crystal & space group & system & functional & remark & mean atomic volume [Å³/atom] & measured \\
\hline
HfNbO₄ & P4̄m2, #115 & at 5 GPa & DFT-PBEsol & - & 10 & - \\
ordered Sn$_{0.25}$Ge$_{0.75}$C & C2/m & - & PET-OMAD-S (machine-learned potential) & - & 13 & - \\
GeC$_{7}$ & P$\bar{4}$3m & -0.5% biaxial strain in the (001) plane & PET-MAD-S 1.6+D3(BJ) (machine-learned potential) & - & 7 & - \\
Li$_{7}$Mg & P$\bar{6}$m2 & +2.4% biaxial strain in the (0001) plane & DFT-PBEsol & doubtful: the k-mesh, or the interpolation on it, may be too coarse & 21 & - \\
Cu6GeGa & Pmm2 & - & DFT-PBEsol & - & 12 & - \\
Ba2SrSn3O9 & P-3m1 & - & DFT-PBE & - & 14 & - \\
Eu$_{3}$La$_{3}$Ga$_{2}$O$_{10}$ & Fmm2 & - & DFT-PBEsol & - & 14 & - \\
CuPt-ordered Ga2PAs & R3m & - & GFN1-xTB (tight binding) & - & 23 & - \\
LuInGa$_{2}$O$_{6}$ & P$\bar{3}$m1 & -1% biaxial strain in the (0001) plane & DFT-PBEsol & - & 12 & - \\
GaInAlN$_{3}$ & P4mm & - & PET-OMat-S (machine-learned potential) & - & 11 & - \\
ordered Al$_{1.5}$Ga$_{0.5}$S$_{3}$ & R3 & +1.5% uniaxial strain along [0001] & MACE-MPA-0 (machine-learned potential) & - & 18 & - \\
LaYAl$_{2}$O$_{6}$ & R32 & - & r2SCAN+D3(BJ) & - & 10 & - \\
cubic SrRuO$_{3}$ & Pm$\bar{3}$m & at 3 GPa & PET-OMat-S (machine-learned potential) & not the ground state & 12 & SrRuO3 (Pnma) at ambient pressure: volume 12.08 Å³/atom (diffraction) \\
Re$_{2}$N$_{3}$F$_{3}$ & C2 & +0.75% uniaxial strain along [001] & DFT-PBEsol & - & 13 & - \\
hawleyite (CdS) & - & +0.75% biaxial strain in the (111) plane & DFT-PBEsol & - & 25 & unstrained CdS (F-43m): volume 24.81 Å³/atom (diffraction) \\
VSnSe$_{4}$ & P2/m & - & PBE+D3(BJ) & - & 22 & - \\